Computed values

Formula & Symmetry & System & Method & Remark & Result & measured \\
\hline
rock-salt InN & Fm-3m & -2.4% (001) biaxial strain & LDA & - & volume 12 Å³ per atom & unstrained InN (P63mc): volume 15.39 Å³/atom (diffraction) \\
ordered Sc3Zn0.5Hg0.5N & R32 & - & LDA & doubtful: it includes the strain energy of another functional's geometry & energy of formation -1.2 eV per atom & - \\
Ir2Cu4Al9 & P-3m1 & - & r2SCAN & - & volume 15 Å³ per atom & - \\
β-MoB & - & +0.8% uniaxial strain parallel to [010] & r2SCAN & - & computed band gap 0.0 eV & unstrained MoB (β, Cmcm): band gap 0 eV (metallic, no gap) \\
AgCS3 & R-3c & - & v2-sregTM & - & density of states within about 0.2 eV of the Fermi level 0.424 states/eV per atom & - \\
Pt3PdGe4 & Pm & - & PET-OMat-S (machine-learned potential) & - & shear modulus (Hill average) 45.54 GPa; Young's modulus (Hill average) 123.0 GPa; Poisson's ratio (Hill average) 0.351; longitudinal speed of sound in a polycrystal 4.041 km/s; transverse speed of sound in a polycrystal 1.937 km/s; elastic Debye temperature 253.2 K & - \\
Ti2Ag & Cmmm & - & PBEsol & - & net moment 0.2 μB per atom & - \\
Ni2CuSn2 & P3m1 & lattice parameters set to Ni2AuSn2 values & PBEsol & - & density of states within about 0.2 eV of the Fermi level 0.379 states/eV per atom & - \\
MgZn2Bi2 & P-3m1 & - & PBEsol & - & volume 25 Å³ per atom & - \\
ordered Sn0.5Ge0.25Si0.25 & P-6m2 & - & LDA & doubtful: it includes the strain energy of another functional's geometry & energy of formation 0.1 eV per atom & - \\
cubic TiAl3 & - & - & EAM (force field) & - & volume 17 Å³ per atom & - \\
TiAlO3 & R-3 & +1% (0001) biaxial strain & r2SCAN & - & strain normal to the (0001) plane -0.741 % & - \\